First-principles data

Crystal; Symmetry; Method; Predicted Stokes shift ΔS of the Ce³⁺ activator [eV]; est. emission FWHM per band (Ce³⁺ doublet, 300 K) [meV]
LiBaMgAlSiN₄; I4̄, #82; an estimate of Ce³⁺'s light (PBEsol ΔSCF and a learned potential's force constants); 0.22; 197